DFT results

crystal; space group; system; method; remark; result; observed
Cs2NaLiTe2; P-4m2; Ca substituting for Na, 1 in 4; HSE; -; "calculated largest eigenvalue gap in the neighborhood of the Fermi level 2.862 eV; calculated HOMO-LUMO gap 0.000 eV"; -
ADP (H6PNO4); I-42d; Si-for-P substitution, 1 out of 4; HSE; doubtful: the cell's symmetry or starting geometry may have kept it from a lower structure; "calculated largest eigenvalue gap in the neighborhood of the Fermi level 5.886 eV; calculated HOMO-LUMO gap 1.088 eV; highest spin moment of any atom 0.224 μ_B"; undoped H6PNO4 (I-42d): optical gap 6.8 eV (approximate one-photon absorption edge)
Cr2CoGaO6; R3; -; r²SCAN; doubtful: the cell isn't fully relaxed; "calculated largest eigenvalue gap in the neighborhood of the Fermi level 1.520 eV; calculated HOMO-LUMO gap 0.000 eV"; -
BaCu2GeS3Se; P1; neutral S vacancy (site 3 of 3), supercell of 32 atoms; HSE; -; "calculated largest eigenvalue gap in the neighborhood of the Fermi level 1.855 eV; calculated HOMO-LUMO gap 1.855 eV"; -
Ba3Fe2O5Br2; I213; -; HSE; not the ground state; "calculated largest eigenvalue gap in the neighborhood of the Fermi level 3.368 eV; calculated HOMO-LUMO gap 3.368 eV; highest spin moment of any atom 4.118 μ_B"; -
Cs2Te3; Immm; -; r2SCAN+rVV10; -; "calculated largest eigenvalue gap in the neighborhood of the Fermi level 0.944 eV; calculated HOMO-LUMO gap 0.944 eV"; -
WMoSSe3; -; neutral Se vacancy (site 2 of 3) in a sheet, supercell of 36 atoms; HISS; -; "calculated largest eigenvalue gap in the neighborhood of the Fermi level 1.756 eV; calculated HOMO-LUMO gap 1.756 eV"; -
GeSb2Te4; R3m; Pd-for-Ge substitution, 1 out of 7; PBE0; doubtful; "calculated largest eigenvalue gap in the neighborhood of the Fermi level 0.784 eV; calculated HOMO-LUMO gap 0.784 eV"; -
Th3N4; R-3m; La-for-Th substitution (4-fold site), 1 out of 21; GGA-PBEsol; -; "calculated largest eigenvalue gap in the neighborhood of the Fermi level 1.358 eV; calculated HOMO-LUMO gap 0.000 eV"; undoped Th3N4 (R-3m): band gap 1.7 eV
Ge3N4; I41/amd; -; WC; -; "calculated largest eigenvalue gap in the neighborhood of the Fermi level 2.089 eV; calculated HOMO-LUMO gap 2.089 eV"; -
Si6Ge5Sn; P-4m2; -; r2SCAN+rVV10; -; "calculated largest eigenvalue gap in the neighborhood of the Fermi level 0.236 eV; calculated HOMO-LUMO gap 0.236 eV"; -
KCdCO3F; P-6c2; neutral O vacancy, supercell of 42 atoms; GW (G0W0@HSE06); -; "calculated largest eigenvalue gap in the neighborhood of the Fermi level 5.424 eV; calculated HOMO-LUMO gap 5.424 eV"; undoped KCdCO3F (P-6m2): optical gap 5.46 eV (powder, UV-vis diffuse reflectance)
BaH2SiP4O14; P-1; N-for-O substitution (site 5 of 7), 3.57% N doping; HSE; -; "calculated largest eigenvalue gap in the neighborhood of the Fermi level 4.006 eV; calculated HOMO-LUMO gap 3.801 eV; total spin magnetic moment of the cell 1 μ_B"; -
MgCu2GeTe4; I-42m; Ag-for-Cu substitution, 1 out of 10; B3LYP; -; "calculated largest eigenvalue gap in the neighborhood of the Fermi level 1.286 eV; calculated HOMO-LUMO gap 1.286 eV"; -
Ti2HgCl4; P-1; S-for-Cl substitution (site 2 of 2), 1 out of 16; HSE06+D3(BJ); doubtful: the cells may be in different spin or electronic states, so their differences needn't come from the stated change; "calculated largest eigenvalue gap in the neighborhood of the Fermi level 1.184 eV; calculated HOMO-LUMO gap 1.184 eV"; -
Ba2CuSi2O7; P-421m; S-for-O substitution (site 1 of 3), 1 out of 28; r²SCAN; -; "calculated largest eigenvalue gap in the neighborhood of the Fermi level 1.939 eV; calculated HOMO-LUMO gap 1.064 eV"; -
SnSi2; P2/m; -; HSE; -; "calculated largest eigenvalue gap in the neighborhood of the Fermi level 0.484 eV; calculated HOMO-LUMO gap 0.484 eV"; -
Ba6HfO8; Fm-3m; neutral interstitial Ar, supercell of 30 atoms; mBJ; -; "calculated largest eigenvalue gap in the neighborhood of the Fermi level 4.096 eV; calculated HOMO-LUMO gap 4.096 eV"; -
CaGa2As2; P63/mmc; Bi-for-As substitution, 6.25% Bi doping; evGW0@r2SCAN; -; "calculated largest eigenvalue gap in the neighborhood of the Fermi level 0.482 eV; calculated HOMO-LUMO gap 0.482 eV"; -
K2SCl6; Fm-3m; -; r²SCAN; -; "calculated largest eigenvalue gap in the neighborhood of the Fermi level 2.177 eV; calculated HOMO-LUMO gap 2.177 eV"; -
Cs2Ba3Cu2Sb2S10; P-1; Br-for-S substitution (site 1 of 5), 1 out of 20; DD-r2SCANH; -; "calculated largest eigenvalue gap in the neighborhood of the Fermi level 1.755 eV; calculated HOMO-LUMO gap 1.755 eV; total spin magnetic moment of the cell 1 μ_B; highest spin moment of any atom 0.456 μ_B"; -
ordered Sb2Se0.5Te2.5; Cm; neutral Se-on-Te antisite (site 3 of 5), supercell of 30 atoms; HSE06+D3; -; "calculated largest eigenvalue gap in the neighborhood of the Fermi level 0.510 eV; calculated HOMO-LUMO gap 0.510 eV"; -
CaIn2PbBr6; R3; neutral Ca-on-In antisite (site 1 of 2), supercell of 30 atoms; HSE; -; "calculated largest eigenvalue gap in the neighborhood of the Fermi level 2.011 eV; calculated HOMO-LUMO gap 1.201 eV; total spin magnetic moment of the cell 1 μ_B; highest spin moment of any atom 0.233 μ_B"; -
KFeAgF6; C2; neutral F vacancy (site 2 of 3), supercell of 27 atoms; HSE; -; "calculated largest eigenvalue gap in the neighborhood of the Fermi level 2.003 eV; calculated HOMO-LUMO gap 2.003 eV; total spin magnetic moment of the cell 13 μ_B; highest spin moment of any atom 4.204 μ_B"; -